First-principles data

| formula | space group | system | theory | remark | result | measured |
|---|---|---|---|---|---|---|
| BaScSiF | P4/nmm, no. 129 | -1.5% biaxial strain parallel to (100) | MACE-MPA-0 (machine-learned potential) | without LO-TO splitting | highest phonon wavenumber at q = 0 (without LO–TO splitting) 298 cm^-1 | - |
| YScIn2N4 | P2/m, no. 10 | - | mBJ | - | CBM effective mass 0.49 m₀ | - |
| Al2BP2As | P3m1, no. 156 | -1.5% equibiaxial strain in (10-10), other strain components zero | rMS-RPBEl | - | calculated smallest direct gap 1.521 eV | - |
| OsRuFe2P8 | C2/m, no. 12 | - | mTASK | doubtful | harmonic mean of the directional hole effective masses 0.372 m₀ | - |
| ordered Ta5Mo0.5W0.5 | C2/m, no. 12 | -1.5% biaxial strain parallel to (001) | r²SCAN | - | DOS near EF (about ±0.4 eV) 1.054 states/eV per atom; E_strained − E_unstrained 6.975 meV per atom; avg. in-plane stress (+ = tension) -4.390 GPa | - |
| Nb5Fe | Cmmm, no. 65 | using the V5Fe cell parameters | HSE06 | - | calculated E_gap 0.00 eV | - |
| Ni4N | Pm-3m, no. 221 | -1.6% biaxial strain parallel to (001) | OFR2 | - | total magnetic moment per atom 0.26 Bohr magnetons per atom | - |
| Ba2CaTe3 | P-3m1, no. 164 | - | PBEsol | - | lowest zone-centre optic mode frequency (negative when imaginary) 57.23 cm^-1; average high-frequency dielectric constant 6.637; polarization-averaged long-wavelength refractive index 2.576 | - |
| ordered TlAl0.5Ga0.5S2 | I-42m, no. 121 | - | HSE06 | - | lowest zone-centre optic mode frequency (negative when imaginary) -66.26 cm^-1 | - |
| K4Ca4BiAs3 | I4mm, no. 107 | - | r²SCAN | - | average high-frequency dielectric constant 5.450; polarization-averaged long-wavelength refractive index 2.334 | - |
| CdS | P4_2/mnm, no. 136 | -3.6% [110] uniaxial strain | r²SCAN | without LO-TO splitting | highest phonon wavenumber at q = 0 (without LO–TO splitting) 315 cm^-1 | CdS (F-43m): highest zone-centre phonon = 246 cm⁻¹ (film, 4.1 nm, 100 K, in situ resonant Raman) |
| MgZr3N | Pm-3m, no. 221 | - | PBEsol+SOC | - | DOS near EF (about ±0.2 eV) 0.491 states/eV per atom | - |
| Ca2AuCuP2 | P-6m2 | - | r²SCAN | - | lowest zone-centre optic mode frequency (negative when imaginary) 74.88 cm^-1 | - |
| TiRh2 | Cmmm | +1% biaxial strain in the (001) plane | BEEF-vdW | - | cell volume per atom 14.8 Å³ per atom | - |
| K2MgH4 | I4/mmm, no. 139 | - | PET-OMat-S+D3(BJ) (machine-learned potential) | - | E_f -0.33 eV/atom | - |
| B2CO | I-42d, no. 122 | - | r²SCAN | - | static dielectric constant 13.2 | - |
| CuAu2AsSe4 | I-42m, no. 121 | - | PBEsol | - | DOS near EF (about ±0.2 eV) 0.513 states/eV per atom | - |
| gamma′-GaSe | - | -1.5% biaxial strain parallel to (0001) | HSE06+D3 | - | out-of-plane strain normal to (0001) 0.826 % | - |
| Bi2OSe2 | Cmc2_1, no. 36 | - | mBEEF | - | calculated smallest direct gap 1.438 eV | - |
| HfMn3P2 | I4mm, no. 107 | - | MACE-MPA-0 (machine-learned potential) | - | lowest zone-centre optic mode frequency (negative when imaginary) 98.73 cm^-1 | - |
| Ca3BiBrCl2 | P4/mmm, no. 123 | - | HSE06 | - | calculated smallest direct gap 2.559 eV; harmonic mean of the directional hole effective masses 0.357 m₀ | - |
| FrK2I2Br | Cm, no. 8 | - | mTASK | - | calculated smallest direct gap 7.791 eV | - |
| tetragonal BaWO4 | - | - | DSH | - | calculated E_gap 8.12 eV | - |
| BaSrBeAs2 | Cmc21 | - | HSE12s+SOC | - | calculated smallest direct gap 0.876 eV | - |
| In2Ti2O7 | C2/m | -3% biaxial strain in the (001) plane, other dimensions held | r²SCAN | - | lowest zone-centre optic mode frequency (negative when imaginary) 76.56 cm^-1 | - |
| LaRhAs | I4_1md, no. 109 | -2.25% equibiaxial strain in (001), other strain components zero | r2SCAN+SOC | - | DOS near EF (about ±0.2 eV) 0.497 states/eV per atom; E_strained − E_unstrained 16.63 meV per atom; avg. in-plane stress (+ = tension) -5.644 GPa | - |
| HfSn3O8 | C2/m, no. 12 | - | PBEsol | - | Debye temperature derived from elastic moduli 504.7 K | - |
| ScZn2Ge | P4/mmm, no. 123 | - | LDA | - | calculated E_gap 0.00 eV | - |
| TaCu2 | I4/mmm, no. 139 | - | EAM (force field) | - | bulk modulus 118 GPa | - |
| CoPb2 | I4/mcm | - | SevenNet-0 (machine-learned potential) | - | C44 16.48 GPa; Poisson's ratio (Hill) 0.374; longitudinal wave speed cL in a polycrystal 2.808 km s⁻¹; transverse elastic wave velocity in the polycrystal 1.259 km s⁻¹; Debye temperature derived from elastic moduli 152.1 K | - |
| BeCuP | F-43m, no. 216 | - | RPA@r2SCAN | - | E_f -0.16 eV/atom | - |
| BiSeBr | P6_3mc, no. 186 | +0.75% biaxial strain parallel to (0001) | rVV10 | - | cell volume per atom 32.5 Å³ per atom | - |